Compound & Space group & System & Theory & Remark & Calculated VBM–CBM gap [eV] & measured \\
\hline
NaCaCdInBr$_6$ & R3 & - & r2SCAN meta-GGA & - & 2.74 & - \\
YIn3 & I4/mmm & - & HSE06 hybrid DFT & - & 0.00 & YIn3 (L1_2, Pm-3m): band gap = 0 eV (a metal, no gap) \\
Zr$_2$O & Pnnm & - & HSE06 hybrid DFT & - & 0.00 & - \\
GeGaAsSe & P3m1 & - & LDA+SOC & - & 0.32 & - \\
Pb$_5$SnTe$_6$ & P$\bar{3}$m1 & - & HSE06 hybrid DFT & - & 0.99 & - \\
W$_2$NbIr & P4$_2$/mmc & on the lattice of Ta2NbIr & WC & - & 0.00 & - \\
YTeF & R$\bar{3}$m & - & HSE06 hybrid DFT & - & 1.11 & - \\
Ag$_2$ZrCl$_6$ & R$\bar{3}$ & - & HSE06 hybrid DFT & - & 3.98 & - \\
Y2CdCu & P4/mmm & - & DFT-LDA & - & 0.00 & - \\
In$_3$AlSb$_4$ & Pmm2 & - & GLLB-SC & - & 0.42 & - \\
ZrTe2S & P21/m & on the lattice of TiTe2S & mBEEF & - & 0.00 & - \\
Rb$_2$TaNbS$_6$ & Imm2 & - & HISS+SOC & doubtful: the cells may differ in a second way, such as a distortion that only some of them made, so their differences needn't come from the stated change & 2.60 & - \\
WRu$_5$N$_3$ & P3m1 & - & r2SCAN meta-GGA & - & 0.00 & - \\
PtRh$_2$Zn & Cmmm & - & MS-PBEl & - & 0.00 & - \\
K$_4$H$_2$ClBr & P2/m & -1.5% biaxial strain in the (001) plane & HSE06 hybrid DFT & - & 4.66 & - \\
Sr$_2$MgS$_3$ & P$\bar{3}$m1 & - & rev-vdW-DF2 & - & 2.41 & - \\
BaSe$_3$ & P$\bar{4}$2$_1$m & - & DFT (PBEsol) & - & 0.94 & band gap = 1.6 eV (powder, optical absorption edge) \\
RbKPtH$_2$ & R3m & - & r2SCAN+rVV10 & - & 2.36 & - \\
LiNaO & P4/nmm & - & evGW0@PBEsol & - & 4.21 & - \\
Ga$_2$S$_2$Te & Cc & +3% uniaxial strain along [100] & LMBJ & - & 2.68 & - \\
MgTiCu$_4$ & Cmmm & - & r2SCAN meta-GGA & - & 0.00 & - \\
chalcopyrite CuInSe2 & I-42d & - & SG4 & - & 0.00 & band gap = 1.04 eV (298 K) \\
Sr$_2$PtSe & P4/mmm & - & RS-DDH & - & 1.84 & - \\
Mg$_6$ZnAl & Pm$\bar{3}$ & - & HSE06 hybrid DFT & - & 0.00 & - \\
LuZr$_3$In$_2$ & P$\bar{3}$m1 & - & HSE06 hybrid DFT & - & 0.00 & - \\
Y$_3$Sc$_2$AlN$_6$ & P3m1 & - & TASK & - & 0.92 & - \\
Ba$_2$BeN$_2$ & I4/mmm & - & DSH+SOC & - & 2.13 & - \\
SnSi$_9$ & R3m & - & HSE06 hybrid DFT & - & 0.36 & - \\
BeO & P42/mnm & -1% uniaxial strain along [110] & MN15 & - & 10.73 & unstrained BeO (P63mc): band gap = 10.5 eV \\
Sc$_2$InAl$_2$N$_5$ & C2/m & - & HSE06 hybrid DFT & - & 3.02 & - \\
BiSb$_3$S$_6$ & Cm & - & rVV10 & - & 0.56 & - \\
AlB2-type ZrB2 & P6/mmm & +1.5% shear strain between [0001] and [1-100] & HISS & - & 0.00 & - \\